Computed values

compound & space group & system & theory & computed minimum direct band gap [eV] & lab value \\
\hline
hexagonal TiSiC2 & P6_3mc & +1.5% biaxial strain in the (0001) plane & HSE06 & 1.892 & - \\
monoclinic HfO2 & P21/c & - & mBJ & 5.779 & smallest direct gap 5.61 eV (monoclinic, powder, 300 K, diffuse reflectance) \\
wurtzite indium nitride & - & +0.5% biaxial strain in the (0001) plane & PBE0 & 1.415 & unstrained InN (P63mc): band gap 0.7 eV (approximate) \\
rhombohedral Zn2SnGeO6 & R3 & +1% biaxial strain in the (0001) plane & PBE & 1.659 & - \\
alpha-cristobalite-like CO2 & P41212 & - & HSE06@PBE & 9.201 & - \\
tetragonal barium titanate & P4mm & +1.5% biaxial strain in the (001) plane, other dimensions held & HSE06 & 3.598 & unstrained BaTiO3 (tetragonal, P4mm): smallest direct gap 3.05 eV (single crystal, 298 K, from k^2 extrapolation, optical absorption edge) \\
CdI2-type hafnium disulfide & - & - & GW (G0W0 from PBE) & 2.812 & - \\
trigonal CeCuSnH & P-3m1 & - & r²SCANh & 0.612 & - \\
monoclinic WGe3O8 & C2 & on the lattice of WSi3O8 & HSEsol & 2.344 & - \\
orthorhombic CdInGaO4 & Imma & -2.25% biaxial strain in the (100) plane, other dimensions held & HSE06@PBE & 2.629 & - \\
monoclinic Y2ScGaAlN5 & Cm & - & B3LYP & 3.026 & - \\
tetragonal Sr2HfZrO6 & P4/mmm & - & HSE06@PBE & 5.689 & - \\
trigonal Ga2AlAs3 & P3m1 & -0.8% biaxial strain in the (10-10) plane & PBE+D4 & 0.820 & - \\
WMoS4 & - & two-dimensional structure, +2.25% biaxial strain in its plane & HSE06 & 2.114 & - \\
GeSnO2 & P4mm & - & HSEsol & 2.439 & - \\
germanium monosulfide & - & two-dimensional structure & HSE06@PBE & 2.603 & - \\
trigonal MgZn2S3 & P3m1 & - & PBE0 & 4.454 & - \\
CdZnS2 & P3m1 & - & PBE+D3(BJ) & 1.245 & - \\
hexagonal WMoSe4 & P-6m2 & - & GW (G0W0 from PBE) & 1.867 & WMoSe4 (alloy, P63/mmc): smallest direct gap 1.56 eV (optical absorption at room temperature) \\
CaF2 & Pnma & - & HSE06@PBE & 9.962 & CaF2 (fluorite, Fm-3m): smallest direct gap 11.7 eV (single crystal, Γ15-Γ1 interband transition, above exciton peak, reflection spectra) \\
rhombohedral octalithium plumbate & R-3 & - & PBE0 & 4.607 & - \\
MgZnO2 & P3m1 & +0.5% biaxial strain in the (0001) plane & HSE06@PBE & 3.454 & MgZnO2 (alloy, P63mc): band gap 4.5 eV (film) \\
trigonal InGaAlAs3 & P3m1 & - & HSEsol & 0.953 & - \\
WSeTe & - & two-dimensional structure, +1% uniaxial strain along a shortest lattice vector, other dimensions held & HSE06@PBE & 1.824 & - \\
hexagonal lithium iodide & P6_3mc & - & GW (G0W0 from PBEsol) & 6.477 & LiI (P63mc): optical gap 6.12 eV (film, exciton spectrum) \\
thenardite-type silver sulfate & - & -1% biaxial strain in the (100) plane & HSE06@PBE & 3.261 & - \\
orthorhombic HfZrS4 & Pmmn & - & PBEsol & 0.658 & - \\
monoclinic AlBN2 & Cm & - & HSE06@PBE & 4.161 & - \\
monoclinic disodium hydrogen phosphate & P2_1 & - & LDA & 4.900 & - \\
CdHgSe2 & P3m1 & - & HSE06 & 0.631 & - \\
Al8P3As5 & Pm & -1.2% uniaxial strain along [001] & HSE06@PBE & 2.061 & - \\
tetragonal In5GaAs6 & P-4m2 & at 1 GPa & PBEsol0 & 1.158 & - \\